First-principles data

| Compound | Symmetry | Case | Theory | Remark | Result | measured |
|---|---|---|---|---|---|---|
| cubic AlKO2 | - | cell parameters taken from RbAlO2 | GGA-PBEsol | - | ⟨dNN⟩ 2.141 Å; average nearest-neighbor distance at the 20-coordinate K site 3.396 Å | - |
| alpha-FeO4S | - | -1.2% uniaxial deformation along [100] | GGA-PBE | - | net magnetization 0.7 Bohr magnetons per atom | - |
| C2HfZr | R-3m, no. 166 | - | MACE-MPA-0 (machine-learned potential) | - | volume 13 Å³/atom | - |
| BaFe2I2P2 | Immm, no. 71 | magnetic moments reversed on every other (110) plane | GGA-PBEsol | - | largest atomic spin magnetic moment 1.913 Bohr magnetons; energy relative to the ferromagnetically initialized state -47.08 meV per Fe atom | - |
| Si7Sn5 | P3m1, no. 156 | (10-10) in-plane biaxial strain of +0.8% | LDA | - | volume 25 Å³/atom | - |
| CrN2Ti | P4/mmm, no. 123 | - | PET-OMat-S (machine-learned potential) | without LO-TO splitting | ω_max(Γ) 507 cm-1 | - |
| NSe3Tl3 | R3m, no. 160 | - | GGA-PBE | doubtful: the gap is so narrow that the bands may be crossed or inverted | computed minimum vertical band gap 0.334 eV | - |
| Ga5InN6 | P3m1 | -0.5% biaxial strain in the (0001) plane | GFN1-xTB (tight binding) | - | volume 13 Å³/atom | - |
| AuBiS2 | P3m1, no. 156 | - | PET-OMAD-S (machine-learned potential) | - | volume 26 Å³/atom | - |
| In2PSb | P3m1, no. 156 | (0001) in-plane biaxial strain of -1% | MACE-MPA-0 (machine-learned potential) | - | E_strain 1.912 meV per atom; mean in-plane normal stress in the tension-positive convention -0.992 GPa | - |
| As4In5Sb | Cm, no. 8 | - | GGA-PBEsol | - | length of lattice vector a 14.44 Å; lattice constant b 4.359 Å; lattice parameter c 10.67 Å; mass density 5.658 g/cm³; ⟨dNN⟩ 2.647 Å; angle β between the conventional lattice vectors a and c 119.6 ° | - |
| MoS4W | - | ultrathin sheet, biaxially strained in plane by +2% | GGA-PBE | - | ⟨dNN⟩ 2.427 Å; geometric thickness (center to center of the outermost atoms) 3.092 Å; smallest first-neighbour distance of molybdenum 2.430 Å; longest Mo–X distance (X = first-shell neighbor) 2.438 Å | - |
| CsF13P4 | I-4, no. 82 | -2.25% uniaxial deformation along [001] | TPSS | - | computed band gap 5.0 eV | - |
| Mg2O3Zn | P-3m1, no. 164 | (0001) in-plane biaxial strain of -2.4% | r²SCAN | - | length of lattice vector a 2.920 Å; lattice parameter c 14.79 Å; mass density 4.928 g/cm³; ⟨dNN⟩ 2.079 Å; smallest first-neighbour distance of oxygen 2.068 Å; longest O–X distance (X = first-shell neighbor) 2.115 Å | - |
| Bi2Ge4Nb3Sb2Ta | I4mm, no. 107 | - | GGA-PBEsol | - | DOS near EF (about ±0.4 eV) 0.306 states/eV per atom | - |
| zinc-blende GaAs | F-43m | -1.5% biaxial strain in the (110) plane | LDA | - | computed band gap 0.5 eV | unstrained GaAs (F-43m): band gap = 1.43 eV (bulk) |
| CdO3Sn | R32, no. 155 | - | PBE+D3 | - | VRH shear modulus G 49.54 GPa; VRH Young's modulus 132.9 GPa; C11 229.1 GPa; C12 136.9 GPa; C13 88.75 GPa | - |
| FHfN | F-43m, no. 216 | -3.6% [111] uniaxial strain, lateral dimensions fixed | PET-MAD-S 1.6+D3(BJ) (machine-learned potential) | - | E_strain 15.10 meV per atom; stress along the uniaxial loading direction (positive for tension) -12.76 GPa | - |
| SiTi | Cmmm, no. 65 | (100) in-plane biaxial strain of -1.2% | PET-OMAD-S (machine-learned potential) | - | lowest optical-branch frequency at the BZ center (negative for an imaginary mode) 210.6 cm-1 | - |
| GaSb | F-43m | on the lattice of InSb | HSE | - | computed band gap 0.0 eV | unstrained GaSb (zincblende, F-43m): band gap = 0.81 eV (4 K) |
| WSeO6 | P4/mmm | - | GGA-PBE | - | formation energy from the elements -1.0 eV atom⁻¹ | - |
| NiRu3 | Pmmm, no. 47 | (001) in-plane biaxial strain of +1% | MACE-MPA-0 (machine-learned potential) | - | E_strain 4.421 meV per atom; mean in-plane normal stress in the tension-positive convention 5.272 GPa | - |
| Rb2CuSbCl6 | P-3m1 | at 3 GPa | GGA-PBEsol | - | ΔV/V -11.12 % | - |
| CuLiNa2Se2 | P-6m2, no. 187 | (0001) in-plane biaxial strain of +0.5% | PBEsol0 | - | computed band gap 2.1 eV | - |
| In2S2SnTe2 | I-4m2, no. 119 | - | GGA-PBE | - | length of lattice vector a 6.110 Å; lattice parameter c 10.54 Å; mass density 5.635 g/cm³; ⟨dNN⟩ 2.713 Å | - |
| HgPbSSe | Pmm2, no. 25 | - | HSE | - | computed band gap 1.0 eV | - |
| Ba2O9SrTi3 | Cmmm, no. 65 | under 10 GPa | r²SCAN | - | length of lattice vector a 5.527 Å; lattice constant b 16.56 Å; lattice parameter c 3.904 Å; mass density 6.038 g/cm³; ⟨dNN⟩ 2.108 Å; smallest first-neighbour distance of strontium 2.707 Å | - |
| Cu2ZnSnSe4 | I-42m | +1.2% biaxial strain in the (001) plane | PET-OMat-S+D3(BJ) (machine-learned potential) | - | volume 23 Å³/atom | unstrained Cu2ZnSnSe4 (I-42m): volume = 22.93 Å³/atom (diffraction) |
| Ti4Si3Ge | P2/m | +2% biaxial strain in the (100) plane, other dimensions held | GGA-PBE | - | DOS near EF (about ±0.2 eV) 0.542 states/eV per atom; E_strain 11.62 meV per atom; mean in-plane normal stress in the tension-positive convention 6.007 GPa | - |
| Ti2SC | P63/mmc | - | LDA | - | DOS near EF (about ±0.2 eV) 0.248 states/eV per atom | - |
| Ge4PbSi2Sn | Fmm2, no. 42 | (001) in-plane biaxial strain of -4.5% | RPBE | - | DOS near EF (about ±0.2 eV) 0.073 states/eV per atom | - |
| Nb3W2Mo2 | Fmm2 | +1.5% biaxial strain in the (001) plane | PET-OMat-S (machine-learned potential) | - | E_strain 7.234 meV per atom; mean in-plane normal stress in the tension-positive convention 4.364 GPa | - |